LDA predicts that cubic InWO3 (Pm-3m) (remark: doubtful) has a density of electronic states g(E) within roughly 0.4 eV on either side of the Fermi level of 0.241 states/eV per atom.
r2SCAN gives a (100)-oriented orthorhombic RhCo surface (Pmmn) (film thickness 9.1 Å) a net magnetic moment μ of 1.5 μ_B/atom.
PBE+D3(BJ) predicts that a sheet of Sn4SSe7 (Pm) (2 layers) has an average nearest-neighbor distance of 2.690 Å, a thickness t measured between outermost atomic centres of 9.244 Å and an avg. interlayer spacing of 5.986 Å.
PBEsol gives a B(i)× center in cubic CoAu3 (Pm-3m) (calculated in a cell of 32 atoms) a cell spin magnetic moment of 0.000 μ_B and a highest spin moment of any atom of 1.770 μ_B.
LDA predicts that monoclinic ZrSiGeO6 (P2) (remark: doubtful: it includes the strain energy of another functional's geometry) has a ΔHf of -2.8 eV atom⁻¹.
HSE06@PBE gives La2SO6 (C2/c) a theoretical direct band gap of 7.856 eV. When La2SO6 (C2/c) is measured, the band gap is 5.3 eV (monoclinic).
HSE06@PBE predicts that a (100)-oriented orthorhombic ordered Sn0.5Si0.5O2 surface (Pmn2_1) (film thickness 8.9 Å) has a theoretical energy band gap of 2.2 eV.
HSE06@PBE predicts that the (100) surface of MgTa2O6 (P42/mnm) (7.1 Å film) has a theoretical energy band gap of 5.2 eV. When bulk MgTa2O6 (P42/mnm) is measured, the band gap is 4.28 eV (absorption edge in optical transmission).
LDA gives tetragonal TiCrN2 (P4/mmm) a density of electronic states g(E) within roughly 0.2 eV on either side of the Fermi level of 0.636 states/eV per atom, an average electron speed at the Fermi level of 3.548 10⁵ m/s, a spin polarisation near the Fermi level of 33.92 % and a highest spin moment of any atom of 2.083 μ_B.
PBEsol gives a neutral N vacancy (site 4 of 4) in WMo7N8 (Pmm2) (32-atom cell, from the pure elements) a defect formation energy of 1.7 eV.
PBEsol gives a (100)-oriented monoclinic WMo5 surface (P2/m) (film thickness 10.9 Å) a density of electronic states g(E) within roughly 0.2 eV on either side of the Fermi level of 0.618 states/eV per atom.
r2SCAN gives an Al(Sn) center in rhombohedral ordered Ge1.5Sn1.5N4 (R-3m) (1 out of 6) a cell spin magnetic moment of 0.971 μ_B and a highest spin moment of any atom of 0.122 μ_B.
MACE-MPA-0+D3(BJ) (machine-learned potential) gives a Zn(Ga) center (site 2 of 4) in triclinic ordered GaSe0.25S0.75 (P1) (1 out of 16) an energy of substitution of 0.4 eV.
PBEsol+D3(BJ) predicts that a sheet of rhombohedral ordered InTe0.5Se0.5 (R3m) (2 layers thick) (remark: doubtful) has an EA of 4.2 eV.
PBEsol predicts that moganite (silica) has a minimum distance between any two atoms of 1.619 Å.
PBEsol gives PdNiSi2 (Pmn21) an a of 3.391 Å, a unit cell dimension b of 5.363 Å, a unit-cell edge length c of 5.825 Å, a density ρ of 6.936 g/cc, an average nearest-neighbor distance of 2.332 Å and a minimum distance between any two atoms of 2.330 Å.